First-principles data

Formula  Symmetry  Case  Method  Remark  Result  experimental value
alpha-SnO  P4/nmm  sheet, 2 layers  PBE+D3(BJ)  -  cleaving energy 0.6 J/m²  -
zinc blende titanium carbide  -  -  PBE  -  lattice parameter a 4.729 Å; ρ 3.760 g/cm^3; mean nearest-neighbour distance 2.048 Å; shortest interatomic distance 2.048 Å  TiC (face-centred cubic, Fm-3m): density = 4.93 g/cm³ (298 K)
cobalt aluminide  R-3m  -  PBEsol  -  lattice parameter a 2.678 Å; lattice parameter c 11.54 Å  -
hexagonal WSi2  P6222  (11-20) surface, 7.6 Å film  PBEsol  -  vacuum work function 4.7 eV  WSi2 (I4/mmm): work function = 4.62 eV
Ta2GaC MAX phase  -  (10-10)-oriented surface, t_film = 8.0 Å  PBEsol  -  density of electronic states g(E) within roughly 0.2 eV on either side of the Fermi level 0.582 states/eV per atom  -
Ta2VNbO10  Amm2  -  PBE  -  ρ 4.718 g/cm^3; mean nearest-neighbour distance 1.822 Å; lattice parameter a 7.063 Å; b lattice parameter 7.115 Å; lattice parameter c 9.324 Å; mean separation ⟨d⟩ between tantalum and its 5 closest neighbors 1.941 Å  -
CuO  P42/mmc  (101) surface, 10.3 Å film  PBE  -  vacuum work function 5.5 eV  CuO (C2/c): work function = 5.34 eV (photoelectric threshold of semiconductor, surface possibly not fully clean)
Mo3CrN4  P-3m1  indium dopant on a chromium site, on 1 of 4 sublattice sites  BLYP  -  density of electronic states g(E) within roughly 0.4 eV on either side of the Fermi level 0.483 states/eV per atom  -
Al4Se3S  P3m1  Zn substituting for Al (site 2 of 4), 1 in 16  PBE+rVV10L+U  doubtful: the moment doesn't fit the electron count, so bands are partly filled on this k-mesh  net spin magnetic moment per cell 0.548 Bohr magnetons; maximum atom-resolved spin moment 0.027 Bohr magnetons  -
1T-titanium diselenide  -  -  PBE+D2  -  cell volume per atom 22 Å³ per atom  volume = 21.60 Å³/atom (diffraction)
NiAl3  R-3m  (11-20) surface, 5.6 Å film  PBEsol  -  surface energy 1.4 J/m²  -
Al5P4As  I-4  (100) surface, 13.2 Å film  PBE  -  ionization potential 5.1 eV  -
Li2BrCl  P4/mmm  -  r2SCAN  -  elastic Debye temperature θD 338.4 K  -
δ-Al3Ni2  -  (10-10)-oriented surface, t_film = 10.5 Å  PBE  -  calculated band gap Eg 0.0 eV  -
Sr2ZrTiO6  Fm-3m  -  PBEsol  -  cell volume per atom 13 Å³ per atom  -
GeSi2  P3m1  P substituting for Si (next to 4 Si), 1 in 16  LDA  -  ΔE_sub 0.2 eV  -
MgSiP2  Pna21  (010) surface, 4.0 Å film  PBEsol  -  mean nearest-neighbour distance 2.232 Å; slab thickness d between the centres of the outermost atoms 2.995 Å; shortest interatomic distance 2.123 Å  -
tetragonal TlInTe2  I4/mcm  -  PBE  -  ρ 6.949 g/cm^3; mean nearest-neighbour distance 3.051 Å; lattice parameter a 8.679 Å; lattice parameter c 7.289 Å; mean separation ⟨d⟩ between indium and its 4 closest neighbors 2.853 Å  a = 8.478, c = 7.186 Å (diffraction)
Fe2Ni  P-3m1  -  PET-OMat-S (machine-learned potential)  -  cell volume per atom 11 Å³ per atom  -
WSnSe4  P-6m2  niobium dopant on a tungsten site, on 1 of 4 sublattice sites  MACE-MPA-0 (machine-learned potential)  doubtful: it includes the strain energy of another functional's geometry  ΔE_sub -1.1 eV  -
Nb5VN6  P-6  -  r2SCAN  -  density of electronic states g(E) within roughly 0.4 eV on either side of the Fermi level 0.212 states/eV per atom  -
TiTa2NbAl12  Pmmm  neutral vacancy on the aluminum sublattice (site 5 of 6), 32-atom simulation cell  r2SCAN  -  mean outward NN displacement Δr around the defect -0.029 Å; greatest distance moved by any host atom 0.063 Å  -
InAl2N3  P3m1  -  LDA  -  calculated largest gap near EF 0.710 eV; calculated E_LUMO − E_HOMO 0.710 eV  -
HfZr2TiO8  Amm2  -  PBE+U  doubtful  directional harmonic mean hole mass ⟨1/mh*⟩⁻¹ 1.653 mₑ  -
AlInTeSe  -  atomically thin sheet  PBEsol  doubtful  electron affinity χ 3.8 eV  -
zinc blende mercury telluride  -  (110)-oriented surface, t_film = 11.8 Å  PBE  -  electron affinity χ 4.6 eV  HgTe (F-43m): electron affinity = 5.5 eV
Sc2InN3  Immm  (001)-oriented surface, t_film = 19.2 Å  PBE  -  ionization potential 3.7 eV  -
CdSnPSb  R3m  S substituting for P, 1 in 7  PBE  -  lattice parameter a 4.444 Å; lattice parameter c 21.95 Å; mean dopant–neighbour distance over the 4 closest atoms 2.686 Å; change in average atomic volume 0.583 %  -
rutile molybdenum dioxide  -  (100)-oriented surface, t_film = 4.6 Å  PBE  doubtful: it includes the strain energy of another functional's geometry  surface energy 1.2 J/m²  -
TiNb2TaSi4  Pmm2  neutral vacancy on the titanium sublattice, 32 atoms per supercell, pure elements as reference  optB88-vdW  doubtful: it includes the strain energy of another functional's geometry  formation energy 1.8 eV  -
rutile-type ruthenium(IV) oxide  -  (001)-oriented surface, t_film = 7.7 Å  PBEsol  -  surface energy 2.0 J/m²  -
wurtzite indium nitride  P63mc  (10-10)-oriented surface, t_film = 12.4 Å  PBEsol  doubtful: it includes the strain energy of another functional's geometry  surface energy 1.4 J/m²  -